Computed values

We ran DFT (PBEsol) on the cesium gold selenide CsAuSe in Cmcm, No. 63 and found that its electron band mass is 0.35 m_0.
When the barium gallium tin hydride BaGaSnH in P3m1, No. 156 is calculated with DFT (r2SCAN), the electron band mass is 0.04 m_0.
We ran LMBJ on the Be-Co-Ir-Al compound Be8CoIrAl2 in P-4m2, No. 115 (periodic 1/1 multilayer) (remark: doubtful) and found that its electron band mass is 0.22 m_0.
When Cd2BeSSe2 in Imm2, No. 44 is calculated with hybrid DFT (HSE06), the electron band mass is 0.17 m_0.
We ran DFT (PBEsol) on the scandium gallium niobium oxide ScGaNb2O8 in P2, No. 3 (periodic 1/1 multilayer) and found that its electron band mass is 1.74 m_0.
When SnZrSi2O8 in I-4, No. 82 (periodic 1/1 multilayer) is calculated with DFT (r2SCAN), the electron band mass is 0.52 m_0.
When the strontium magnesium selenide Sr3MgSe4 in P4/mmm, No. 123 is calculated with DFT (r2SCAN) (remark: doubtful: the result may have an error that comes from the set-up or the analysis), the electron band mass is 0.31 m_0.
When the yttrium bismuth oxide YBiO4 in C2/c, No. 15 is calculated with hybrid DFT (HSE06), the electron band mass is 0.39 m_0.
We ran SCAN+rVV10 on MgSr3Se2S2 in P4mm, No. 99 (periodic 2/2 multilayer) and found that its electron band mass is 0.42 m_0.
We ran DFT (PBEsol) on the silver aluminum gallium oxide Ag2AlGaO4 in R-3m, No. 166 (periodic 1/1 multilayer) and found that its electron band mass is 0.40 m_0.
We ran MS2 on HfGeO4 in I41/a and found that its electron band mass is 0.78 m_0.
Experimentally, ZnS (P63mc) has an electron mass of 0.28 m_e (experimental value quoted from Madelung's 1992 compilation). When wurtzite zinc sulfide in P6_3mc, No. 186 is calculated with HISS, the electron band mass is 0.21 m_0.
When Ag2SiTeSe2 in Cmc2_1, No. 36 is calculated with LAK, the electron band mass is 0.16 m_0.
When the barium lithium arsenide BaLiAs in Cmcm, No. 63 is calculated with DFT (PBEsol), the electron band mass is 0.18 m_0.
We ran WC on MgCaGeSiN4 in P1, No. 1 (periodic 2/2 multilayer) and found that its electron band mass is 0.31 m_0.
We ran DFT (r2SCAN) on the barium gallium antimonide BaGaSb in P3m1, No. 156 (remark: doubtful: the gap is so narrow that the bands may be inverted) and found that its electron band mass is 0.24 m_0.